Simulation summary

Compound  Symmetry  Case  Method  Remark  Result
ErPdAs  F-43m  -  r2SCAN  4f moments left out  magnetic moment 0.00 μB/atom
CoP$_2$Ru  No. 26  -  r2SCAN  -  calculated band gap 0.00 eV
Al$_4$BaLa$_4$Li$_{10}$O$_{20}$Si  No. 8  -  PBEsol, at the ground state's structure  -  estimated depth of Ce³⁺'s 5d level below the conduction band 0.90 eV
Al$_3$LiY$_5$  No. 193  -  r2SCAN  the magnetic order is undecided  magnetic moment 0.06 μB/atom
ThIrIn  P-62m  (11-21) surface  r2SCAN  -  adsorption energy of whole CH4 in r2SCAN -0.21 eV
In$_5$Mg$_3$Te$_{12}$Tl  No. 5  -  r2SCAN+rVV10  -  magnetic moment 0.00 μB/atom
Mg$_2$O$_3$Zn  No. 63  -  a hybrid's calculation of manganese's light (HSE06 ΔSCF on r2SCAN+U's structure, scaled to measurement)  -  energy of Mn²⁺'s emission 1.71 eV
NNb$_3$(2 1 0) slab  No. 62  -  r2SCAN  -  work function 4.10 eV
BaIrSb$_2$  No. 63  -  r2SCAN  -  density 8.66 g/cm³; energy above competing phases 0 meV/atom; cohesive energy 4.35 eV/atom; states at Fermi level 0.37 per eV per atom
Hg$_2$O$_7$Ta$_2$  No. 152  -  r2SCAN  -  formation energy -2.11 eV/atom
ReRh$_3$W$_2$  No. 51  -  r2SCAN, from the Fermi surface  -  mean plasma frequency 5.63 eV
La3NiAlS7  P63  -  HSE06  -  calculated band gap 2.97 eV